Calculated properties

K3LaBr6 in C2/m | HSE06 | calculated lowest direct band-gap energy E_dir: 5.591 eV
Zr3GeO8 in P-43m | HSE06 | calculated lowest direct band-gap energy E_dir: 5.795 eV | isotropic shear modulus μ (Hill approximation): 101.1 GPa | Hill Young's modulus EH: 266.0 GPa | c11: 407.1 GPa | c12: 157.4 GPa | c44: 87.71 GPa
IF3 in Cmc21, at 2 GPa | DSH | calculated lowest direct band-gap energy E_dir: 4.409 eV
HfSn2S4Se2 in Cm, +2.4% (001) biaxial strain | rVV10 (remark: doubtful: the gap is so narrow that the bands may be crossed or inverted) | calculated lowest direct band-gap energy E_dir: 0.343 eV
SrCaZrPbO6 in R3, under uniaxial strain of -0.8% in the [1-100] direction | GW (G0W0@PBEsol) | calculated lowest direct band-gap energy E_dir: 3.753 eV
Ga5PAs3Sb in R3m, under uniaxial strain of +0.75% in the [11-20] direction | HSE06 | calculated lowest direct band-gap energy E_dir: 0.372 eV
TiSi2C3 in P63mc, +3% uniaxial strain along [0001], other dimensions held | HSE06 | calculated lowest direct band-gap energy E_dir: 2.192 eV
Au2HgSiSSe3 in Cm | HSE06 | calculated lowest direct band-gap energy E_dir: 1.613 eV
CaNb2O6 in C2/m, +0.5% (001) biaxial strain | HSEsol | calculated lowest direct band-gap energy E_dir: 5.306 eV | energy relative to the unstrained structure: 0.499 meV per atom | mean in-plane stress (negative in compression): 1.184 GPa
Rb2ScInBr6 in R3, at the lattice parameters of K2ScInBr6 | PBEsol | calculated lowest direct band-gap energy E_dir: 2.065 eV
AsOF in P-1, at 2 GPa | vdW-DF-cx | calculated lowest direct band-gap energy E_dir: 3.866 eV
RbSc2Cl7 in Cmmm, -3% biaxial strain in the (001) plane | evGW@r²SCAN | calculated lowest direct band-gap energy E_dir: 6.375 eV
K2YSbTe4 in P2/m | LDA | calculated lowest direct band-gap energy E_dir: 1.241 eV
Ga3PAsSb in C222 | HSE06 | calculated lowest direct band-gap energy E_dir: 0.974 eV | direction-averaged hole mass mh (harmonic mean): 0.146 m_e
Ba3ZnN2O in P4/mmm | LDA | calculated lowest direct band-gap energy E_dir: 0.228 eV
CsLiSe in P-6m2, at the lattice parameters of CsLiS | r2SCAN | calculated lowest direct band-gap energy E_dir: 2.688 eV
orthorhombic BaSi2, uniaxially strained by +1.5% along [001], zero transverse strain | DD-r²SCANH | calculated lowest direct band-gap energy E_dir: 1.604 eV; vs experiment: BaSi2 (Pnma): smallest direct gap 1.39 eV (film, 500 nm, 295 K, direct absorption edge from photocurrent spectrum)
Ca4Cd2SbAsBi2 in Cm, at the lattice parameters of Ca4Zn2SbAsBi2 | PBEsol (remark: doubtful: the gap is so narrow that the bands may be crossed or inverted) | calculated lowest direct band-gap energy E_dir: 0.206 eV
BaCaPd2O6 in Amm2 | HSE06 | calculated lowest direct band-gap energy E_dir: 2.091 eV
Ca2HfSnO6 in C2/m, at the lattice parameters of Sr2HfSnO6 | r2SCAN | calculated lowest direct band-gap energy E_dir: 4.403 eV
Y2Se3 in P-3m1 | HSE06 | calculated lowest direct band-gap energy E_dir: 2.295 eV
LiCuGa2O4 in P-6m2 | mBEEF | calculated lowest direct band-gap energy E_dir: 2.143 eV
rutile-type ZrO2, +3% (001) biaxial strain | HSE06 | calculated lowest direct band-gap energy E_dir: 5.079 eV; vs experiment: unstrained ZrO2 (monoclinic, P21/c): smallest direct gap 5.3 eV (electron energy loss spectroscopy)
AgTlSe in Pnma, -2.4% equibiaxial strain in (010), other strain components zero | r2SCAN | calculated lowest direct band-gap energy E_dir: 0.877 eV
Ga2MoWO8F2 in P-4m2, under uniaxial strain of -1.6% in the [100] direction | HSE06 | calculated lowest direct band-gap energy E_dir: 4.975 eV | energy relative to the unstrained structure: 1.634 meV per atom | axial stress under uniaxial loading (tensile positive): -2.469 GPa
Zn4S2SeTe in P-4m2 | HSE06 | calculated lowest direct band-gap energy E_dir: 2.039 eV
palmierite-type Sr3V2O8 | DD-RSH-CAM | calculated lowest direct band-gap energy E_dir: 7.463 eV; vs experiment: optical gap 3.85 eV (rhombohedral, fundamental absorption boundary, optical absorption)
LiPbCl3 in Pm | HSE06 | calculated lowest direct band-gap energy E_dir: 4.903 eV
CdZnSSe in P3m1 | HSE06 | calculated lowest direct band-gap energy E_dir: 2.187 eV; vs experiment: Cd0.5Zn0.5S0.5Se0.5 (wurtzite, P63mc): band gap 2.45 eV (film, 300 K, optical transmission)
GeSi3C4 in P-4m2, -1.5% uniaxial strain along [001] | WC | calculated lowest direct band-gap energy E_dir: 1.400 eV
BaB2PbO6 in R-3 | DD-r²SCANH | calculated lowest direct band-gap energy E_dir: 5.454 eV
BiSeO in I4/mmm, under uniaxial strain of +1% in the [001] direction | HSE06 | calculated lowest direct band-gap energy E_dir: 1.284 eV